Calculated properties

formula & symmetry & system & experimental value & theory & remark & result \\
\hline
RuPtGeSi & P2$_1$ & - & - & PBE & - & mean atomic volume 14.4 A^3/atom \\
Ba2Li2CS & P-6m2 & (11-20) surface, 8.3 Å film & - & PBEsol & - & CBM depth below vacuum 2.12 eV \\
Ag & R-3m & (0001) surface, 4.7 Å film & bulk Ag (Fm-3m): band gap 0 eV (a metal, no gap) & PBEsol & - & computed band gap 0.00 eV \\
GaAlAsSb & P3m1 & neutral As antisite on the Sb site (AsSb), -2% biaxial strain in the (0001) plane of the ordered structure, 36-atom supercell, referenced to the pure elements & - & LDA & doubtful & E$_f$ -0.67 eV \\
M'-YTaO$_4$ & - & - & optical gap 5.1 eV (at an unstated temperature, from absorption and luminescence, on a powder) & B3LYP & - & computed largest energy gap near the Fermi level 5.933 eV; computed energy of the lowest unoccupied state relative to the highest occupied state 5.933 eV \\
ScYO$_3$ & Cm & - & ScYO3 (amorphous): static permittivity 17 (film) & PBEsol & - & ε(0) 36.2 \\
MgPb & Pmma & (001) facet, film thickness 16.0 Å & - & PBEsol & - & vacuum work function 3.89 eV \\
Hf3ScN4 & Pm-3m & - & - & WC & doubtful & DOS within ~0.4 eV of E$_F$ 0.258 states/eV per atom \\
CdTeMoO$_6$ & P$\bar{4}$2$_1$m & 2D sheet, thickness of 2 layers & - & PBE+D3(BJ) & - & electron effective mass m* 1.11 m_e \\
monoclinic ZrO2 & P21/c & (010) surface, 5.2 Å film & - & HSE06@PBE & - & valence band maximum below the vacuum level 5.09 eV \\
Sb$_4$S$_3$Te$_3$ & C2/m & 2D sheet, 1L & - & HSE06@PBE & - & valence band maximum below the vacuum level 5.39 eV \\
Cu$_6$Zn & R$\bar{3}$m & (11$\bar{2}$0) facet, film thickness 5.1 Å & - & WC & - & DOS within ~0.2 eV of E$_F$ 0.351 states/eV per atom \\
α-quartz BeF$_2$ & - & - & formation enthalpy -1026.8 kJ/mol, or -3.5474 eV/atom (quartz type, 298 K) & SevenNet-l3i5+D3(BJ) (machine-learned potential) & - & ΔH$_f$ -3.27 eV per atom \\
HfWO4 & Cmmm & - & - & CHGNet 0.3.0 (machine-learned potential) & without LO-TO splitting & maximum zone-center phonon frequency (no LO-TO splitting) 632 cm^-1 \\
Cd$_2$Zn$_2$SnGeO$_8$ & Pmm2 & - & - & MACE-MPA-0 (machine-learned potential) & - & mean atomic volume 12.8 A^3/atom \\
TiNbAl$_4$ & Amm2 & (010) facet, film thickness 5.9 Å & - & PBE & - & vacuum work function 4.22 eV \\
NiAgCu$_2$ & I$\bar{4}$m2 & (100) facet, film thickness 7.4 Å & - & r²SCAN+rVV10 & - & vacuum work function 4.64 eV \\
NbSe$_2$ & P6$_3$/mmc & 2D sheet, thickness of 4 layers & - & PBE+D3(BJ) & - & energy of cleavage 0.59 J/m² \\
TiH$_2$ & - & (101) slab, ~8 Å thick, outermost H replaced by Cl & - & PBEsol & - & vacuum work function 3.74 eV \\
Ru$_2$Al$_3$ & I4/mmm & neutral Al vacancy (VAl) (next to 9 Al and 5 Ru), 25-site supercell & - & LAK & - & DOS within ~0.4 eV of E$_F$ 0.399 states/eV per atom \\
La$_2$ScInO$_6$ & P2$_1$/c & (010) facet, film thickness 11.7 Å & - & r²SCAN+rVV10 & - & valence band maximum below the vacuum level 5.93 eV \\
Ga$_5$As$_4$Sb & R3m & (11$\bar{2}$0) facet, film thickness 6.1 Å & - & r²SCAN & - & CBM depth below vacuum 4.74 eV \\
HfZrSe$_4$ & - & 2D sheet & - & HSE06 & - & computed largest energy gap near the Fermi level 1.054 eV; computed energy of the lowest unoccupied state relative to the highest occupied state 1.054 eV \\
W4S5Te3 & P3m1 & Ta substituting for W (site 4 of 4), 1 in 12 & - & PBE & doubtful: it includes the strain energy of another functional's geometry & energy of substitution -1.37 eV \\